Calculations on graphane (CH) in P-3m1 (strained +4.5% in shear between [11-20] and [1-100]) with SevenNet-0+D3(BJ) (machine-learned potential) yield an E_strain of 6.002 meV per atom and a shear component of the stress tensor of 7.406 GPa.
Calculations on HfZr2SiO8 in Pmm2 with PBE yield an enthalpy of formation of -2.90 eV atom⁻¹.
With PET-OMat-S+D3(BJ) (machine-learned potential), we obtain for ordered ZnSe0.5Te0.5 in P3m1 a wavenumber of the lowest-lying optical phonon at the Brillouin zone centre (negative if imaginary) of 37.49 cm^-1.
With PET-OMat-S (machine-learned potential), we obtain for Mn2Fe2N in Cmmm a polycrystalline shear modulus in the Voigt-Reuss-Hill approximation of 73.99 GPa, a Young's modulus E in the Hill approximation of 195.0 GPa, a Hill-averaged Poisson ratio of 0.318, a longitudinal sound speed in the polycrystalline material of 6.052 km s⁻¹, an aggregate shear-wave velocity VS of 3.127 km s⁻¹ and an elastic Debye temperature θD of 478.4 K.
With HSE06@PBE, we obtain for Cs2PtBr6 in Fm-3m (cell parameters taken from Cs2PtI6) a calculated energy band gap of 2.72 eV.
With LDA, we obtain for In4GaAlAs6 in P3m1 (+2.4% (0001) biaxial strain, out-of-plane dimension fixed) an avg. NN distance rNN of 2.559 Å, a shortest Al–X distance (X in the first shell) of 2.457 Å and a d_max from Al to its first coordination shell of 2.566 Å.
Calculations on Hf3V2CN4 in R3m with PBE (remark: doubtful: the run may have ended in a false, metastable or unconverged electronic or spin state) yield a density of states within about 0.2 eV of the Fermi energy of 0.541 states/eV per atom, a spin polarization near the Fermi level of 15.62 % and a largest local magnetic moment (spin contribution) of 0.410 μ_B.
Calculations on RuNbO4 in Cmmm (at 10 gigapascals) with PBE (remark: doubtful) yield a largest local magnetic moment (spin contribution) of 0.315 μ_B.
Calculations on ordered GaSe0.75S0.25 in R3m with PBE+D3(BJ) yield an enthalpy of formation of -0.59 eV atom⁻¹.
With PBEsol, we obtain for CrMoN2 in P-3m1 (+2.25% [1-100] uniaxial strain) an average strain perpendicular to the loading direction of -0.512 %.
With PET-OMat-S (machine-learned potential), we obtain for CoPtSi4 in P4/mmm a wavenumber of the lowest-lying optical phonon at the Brillouin zone centre (negative if imaginary) of 120.5 cm^-1.
Calculations on Li2IrIn in F-43m with PET-OMAD-S (machine-learned potential) yield a volume of 15.1 Å^3/atom. Experiment gives Li2IrIn (Fm-3m) a volume of 17.01 Å³/atom (diffraction).
With r2SCAN+rVV10, we obtain for B2O3 in R-3c (ε_biax = +3% in the (0001) plane) an E_strain of 17.37 meV per atom and a mean in-plane stress (negative in compression) of 9.645 GPa.
With PBE, we obtain for Li2MnV3O8 in P63mc a largest local magnetic moment (spin contribution) of 4.009 μ_B.
Calculations on Pb2TiSnO6 in Pmm2 (ε_biax = +1.5% in the (100) plane) with PBE yield an effective mass of electrons of 0.58 m0.
With PBE, we obtain for tetragonal WSi2 (ε_biax = -0.75% in the (100) plane) a unit-cell parameter c of 7.818 Å, a volumetric mass density of 9.800 g cm⁻³, an avg. NN distance rNN of 2.599 Å, a shortest W–X distance (X in the first shell) of 2.613 Å, a d_max from W to its first coordination shell of 2.623 Å and a lattice strain perpendicular to the (100) planes of 0.393 %. Experiment gives unstrained WSi2 (tetragonal MoSi2 type, I4/mmm) a density of 9.88 g/cm³. Experiment gives unstrained WSi2 (tetragonal, I4/mmm) a = 3.21, c = 7.829 Å.
Calculations on Ga3Al4PAs6 in Cm (ε_biax = -1% in the (100) plane) with PBE yield an E_strain of 2.282 meV per atom and a mean in-plane stress (negative in compression) of -1.534 GPa.
Calculations on ordered MgGe0.5Si0.5N2 in Pc (+0.75% [100] uniaxial strain) with PBE0 yield a calculated energy band gap of 5.80 eV.
Calculations on rock-salt SnSe in Fm-3m with TPSS yield a volume of 27.5 Å^3/atom. Experiment gives it a volume of 27.27 Å³/atom (diffraction).
With PET-OMAD-S (machine-learned potential), we obtain for GeSb2S4 in I-4m2 (remark: without LO-TO splitting) a top zone-centre optical mode of 227 cm^-1.
With PBE+D3(BJ), we obtain for ordered Sn0.75Ge0.25Se2 in P2/m a volume of 24.7 Å^3/atom.
Calculations on MoAl2 in I4/mmm with PBE yield a density of states within about 0.2 eV of the Fermi energy of 0.904 states/eV per atom and a ⟨vF⟩ of 3.168 10⁵ m/s.
With HSE06@PBE, we obtain for willemite-II Si3N4 in I-43d (at 15 GPa) a calculated energy band gap of 5.65 eV. In experiments on Si3N4 (amorphous) at ambient pressure, the band gap is 5.0 eV (298 K).
With PBE, we obtain for CoSiSb in Pbca a net magnetic moment μ of 0.00 Bohr magnetons per atom.